Simulation summary

compound & space group & case & method & remark & result & measured \\
\hline
rhombohedral FePbO$_{3}$ (iron lead oxide) & No. 148 & - & r2SCAN+rVV10 & doubtful & lattice parameter c 19.52 Å & - \\
tetragonal ScZrS (scandium zirconium sulfide) & No. 129 & indium dopant on a scandium site (InSc), 1 of 8 replaced & r2SCAN & doubtful & lattice parameter c 9.241 Å & - \\
tetragonal URuGa$_{5}$ intermetallic & No. 123 & gold dopant on a ruthenium site (AuRu), x_Au = 25% & PBEsol & not the ground state; doubtful & lattice parameter c 6.677 Å; relative variation of the volume per atom 0.527 % & - \\
rhombohedral K$_{2}$H$_{6}$PbO$_{6}$ & No. 148 & tin dopant on a lead site (SnPb), 1 of 4 replaced & r2SCAN & doubtful & lattice parameter c 12.77 Å & - \\
rhombohedral HgGe$_{2}$S$_{2}$ & No. 166 & selenium dopant on a sulfur site (SeS), 1 of 14 replaced & r2SCAN & doubtful: two programs disagree under PBEsol & lattice parameter c 32.42 Å & - \\
scheelite-type WBaO$_{4}$ & - & erbium dopant on a tungsten site (ErW), 1 of 4 replaced & PBEsol & - & lattice parameter c 12.29 Å; average bond length at the dopant site (4 nearest neighbors) 2.044 Å; relative variation of the volume per atom -0.826 % & - \\
Ti2V2GeSi & P4mm & Ta substituting for V, 1 in 8 & r2SCAN & - & lattice parameter c 7.018 Å; average bond length at the dopant site (8 nearest neighbors) 2.602 Å; relative variation of the volume per atom 1.704 % & - \\
keatite (SiO$_{2}$) & - & phosphorus dopant on a silicon site (PSi) (site 1 of 2), 1 of 12 replaced & r2SCAN & doubtful & lattice parameter c 8.779 Å; relative variation of the volume per atom -1.730 % & - \\
rhombohedral ZnTiF$_{6}$ (zinc titanium fluoride) & No. 148 & cadmium dopant on a zinc site (CdZn), 1 of 4 replaced & r2SCAN & - & lattice parameter c 13.74 Å; average bond length at the dopant site (6 nearest neighbors) 2.186 Å; relative variation of the volume per atom 2.578 % & - \\
orthorhombic TaPd$_{2}$ intermetallic & No. 71 & - & r2SCAN & - & lattice parameter c 8.439 Å & a = 2.896, b = 3.79, c = 8.397 Å (diffraction, on the paper's own axes) \\
high-pressure δ-V$_{2}$O$_{5}$ & - & rhodium dopant on a vanadium site ($\mathrm{Rh_{V}}$), x_Rh = 25% & r2SCAN & doubtful & lattice parameter c 5.225 Å & - \\
Mg5Zn2In & Fmmm & - & r2SCAN & - & lattice parameter c 13.04 Å & - \\